tetragonal CdLi₆O₄ (space group P4₂/nmc, tetragonal)
functional: PBE
elastic constant C13: 41.77 GPa
elastic constant C33: 150.8 GPa
elastic constant C44: 20.67 GPa
polycrystalline Poisson's ratio ν (Hill average): 0.322
aggregate compressional wave velocity V_P: 6.098 km s⁻¹
aggregate shear-wave velocity V_S: 3.127 km s⁻¹

trigonal ordered AlSe₀.₇₅S₀.₂₅ (space group P3m1, trigonal)
functional: r²SCAN+D3(BJ)
lowest q = 0 optical phonon frequency ν_opt (minus sign if imaginary): 21.94 cm⁻¹

In5Sb3As2 (space group I-4m2)
functional: SCAN
volume: 32.1 Å3/atom

trigonal ordered MoS₀.₂₅Se₁.₇₅ (space group P3m1, trigonal)
functional: rev-vdW-DF2
calculated lowest direct band-gap energy E_dir: 0.954 eV

wurtzite AlAs (space group P63mc)
functional: GW (G0W0 from PBE)
calculated VBM–CBM gap: 2.37 eV
experimental value: AlAs (zinc blende, F-43m): band gap = 2.2 eV (300 K)

LaNiHgSi (space group Cmmm)
functional: PBE
electronic density of states near the Fermi level (within about 0.2 eV): 0.682 states/eV per atom

delta-molybdenum mononitride (space group P6₃mc, hexagonal), uniaxially strained by +1.2% along [0001]
functional: PBEsol
electronic density of states near the Fermi level (within about 0.4 eV): 0.416 states/eV per atom
strain energy E_s: 2.647 meV/atom
axial stress under uniaxial loading (tensile positive): 7.654 GPa

InGa4BN6 (space group Cm)
functional: PBEsol
hole effective mass m_h* harmonically averaged over directions: 0.477 m_e

orthorhombic AlInN₄Sc₂ (space group Pmmm, orthorhombic), at p = 20 GPa
functional: PBEsol
remark: without LO-TO splitting
highest optical phonon frequency at Γ: 714 cm⁻¹

tetragonal Cd₂PtZn (space group P4/mmm, tetragonal), uniaxially strained by +1% along [001]
functional: optB88-vdW
volume: 18.7 Å3/atom

hexagonal diplatinum silicide (Pt₂Si) (space group P6₃/mmc, hexagonal)
functional: PBEsol
volume: 14.6 Å3/atom
experimental value: Pt2Si (I4/mmm): volume = 15.49 Å³/atom (diffraction)

ZrS2 (space group Pca21), +1.5% uniaxial strain along [100]
functional: GFN1-xTB (tight binding)
hole effective mass m_h* harmonically averaged over directions: 0.758 m_e
strain energy E_s: 1.217 meV/atom
axial stress under uniaxial loading (tensile positive): 1.236 GPa

rhombohedral C₅GePb₄ (space group R3m, rhombohedral)
functional: WC
remark: doubtful: it includes the strain energy of another functional's geometry
formation enthalpy: 1.22 eV/atom

tetragonal GeO₄Zr (space group P4̄m2, tetragonal)
functional: PBE0@PBE
calculated VBM–CBM gap: 3.26 eV

PtBrCl (space group Cc), +1.5% biaxial strain in the (010) plane
functional: LDA
hole effective mass m_h* harmonically averaged over directions: 1.662 m_e

In4AlSb5 (space group R3m)
functional: optB88-vdW
formation enthalpy: -0.13 eV/atom

tetragonal KMgSb (space group P4/nmm, tetragonal), -4.5% isotropic strain within the (001) plane
functional: PET-MAD-S 1.6 (machine-learned potential)
strain energy E_s: 22.68 meV/atom
direction-averaged in-plane stress σ_ip (positive for tension): -2.747 GPa

orthorhombic ClKO₃ (space group Pnma, orthorhombic), [001]–[100] shear strain: +4.5%
functional: SevenNet-0 (machine-learned potential)
strain energy E_s: 0.756 meV/atom
tangential stress: 0.289 GPa

rhombohedral C₂NbY (space group R3̄m, rhombohedral)
functional: PET-OMat-S (machine-learned potential)
remark: without LO-TO splitting
highest optical phonon frequency at Γ: 646 cm⁻¹

trigonal cobaltous chloride (CoCl₂) (space group P3̄m1, trigonal)
functional: LDA (VWN)
magnetic moment per atom: 1.00 μ_B/atom

trigonal carborundum (SiC) (space group P3m1, trigonal), uniaxially strained by +1% along [0001]
functional: PBEsol
lowest q = 0 optical phonon frequency ν_opt (minus sign if imaginary): 162.6 cm⁻¹
mean high-frequency relative permittivity: 7.188
isotropically averaged refractive index n(λ → ∞): 2.681
linear birefringence (e-ray index minus o-ray index): 0.057
experimental value: unstrained SiC (moissanite, P63mc): size of the birefringence = 0.043 (synthetic); unstrained SiC (phase not stated): electronic permittivity = 6.7 (approximate); unstrained SiC (α, P63mc): refractive index = 2.68

trigonal ordered In₀.₅Al₀.₅N (space group P3m1, trigonal)
functional: PBEsol
remark: doubtful
static k value: 10.9

Nb3Mo3CuAl (space group R3)
functional: MACE-MPA-0 (machine-learned potential)
elastic constant C44: 112.4 GPa

MnCoGe (space group P63/mmc)
functional: r2SCAN
magnetic moment per atom: 1.45 μ_B/atom
experimental value: saturation moment per atom = 0.9 μB (Ni2In type)